Compound; Space group; Case; lab value; Method; Remark; Result
CO₂-III; Cmce; pressure: 1 GPa; CO2 (dry ice, Pa-3) at ambient pressure: density 1.563 g/cm³; HSE06+D3; -; "unit cell dimension a 5.365 Å; c-axis lattice parameter 6.406 Å; mass density 1.773 g/cm^3; mean distance to the closest neighbouring atom 1.161 Å; minimum first-shell distance around O 1.161 Å; maximum distance from O to its first-shell neighbors 1.161 Å"
V₂GaB; P6₃/mmc; -; -; MACE-MPA-0 (machine-learned potential); -; B_0 164 GPa
rhombohedral LaGaO3; R-3c; -; volume 11.91 Å³/atom (diffraction); DFT-PBEsol; -; V/N 11.7 Å³/atom
CaLaAuGa; F4̄3m; -; -; DFT-PBEsol; -; V/N 24.7 Å³/atom
BeMg₂SeTe₂; Imm2; -; -; SevenNet-0+D3(BJ) (machine-learned potential); -; V/N 26.5 Å³/atom
SnPb₂TeO₄Br₂; Amm2; +1.2% biaxial strain parallel to (100); -; DFT-HSE06; -; effective mass of electrons 0.33 mₑ
LiVC₂O₆; R3̄; -; -; WC; -; "density of states within about 0.2 eV of the Fermi energy 0.477 states/eV per atom; spin polarization near the Fermi level 100 %; maximum spin magnetic moment on a single atom 1.802 μB"
BaP₂O₄H₄; Ccce; -; volume 13.64 Å³/atom (296 K, diffraction); BLYP+D3(BJ); doubtful: it relaxed to a cell whose proportions differ from the given one's by over 8%; V/N 12.3 Å³/atom
SrPdIn₃Ga; Cm; uniaxial [010] strain of -1.5%; -; DFT-PBEsol; -; V/N 22.7 Å³/atom
InNbP₂O₈; C2/m; pressure: 6 GPa; -; DFT-r2SCAN; -; calculated lowest direct band-gap energy E_dir 1.004 eV
SrRuO₃; P6₃mc; pressure: 20 GPa; SrRuO3 (Pnma) at ambient pressure: volume 12.08 Å³/atom (diffraction); DFT-PBEsol; -; V/N 11.2 Å³/atom
CsPbSiO₃F; P6̄m2; -; -; LAK; doubtful: it includes the strain energy of another functional's geometry; E_form -2.30 eV/atom
KH₃NBr; P2₁; -; -; DD-PBE0; -; calculated E_g 7.74 eV
CdV₂O₆; Amm2; -; CdV2O6 (C2/m): volume 12.01 Å³/atom (diffraction); DFT-r2SCAN; -; V/N 17.2 Å³/atom
BaSrCr₄O₈; P3̄1m; -; -; DFT-PBEsol; -; V/N 14.5 Å³/atom
KNi2IO6; R3; -; -; DFT-HSE06; not the ground state; V/N 12.1 Å³/atom
CrV₂ZnN; P4/mmm; -; -; AM05; -; calculated E_g 0.00 eV
MgIn2SnN4; Pmm2; -; -; PET-OMAD-S (machine-learned potential); -; V/N 14.1 Å³/atom
Ba₃C; Cmme; -; -; DFT-r2SCAN; -; density of states within about 0.2 eV of the Fermi energy 1.376 states/eV per atom
C₆I₂N₄Te₂; P2₁/c; pressure: 6 GPa; -; rVV10; -; V/N 14.7 Å³/atom
KHg4Bi3; P4/mmm; -; -; DFT-HSE06; doubtful: it includes the strain energy of another functional's geometry; E_form -0.08 eV/atom
ZrCo₇; P6̄m2; in the unit cell of TiCo₇; -; MACE-MPA-0 (machine-learned potential); -; B_0 259 GPa
Hf₃ZrO₈; P1̄; -; -; SevenNet-0+D3(BJ) (machine-learned potential); -; B_0 193 GPa
Mo₂B; P3̄1m; -; -; LDA (VWN); -; density of states within about 0.2 eV of the Fermi energy 0.539 states/eV per atom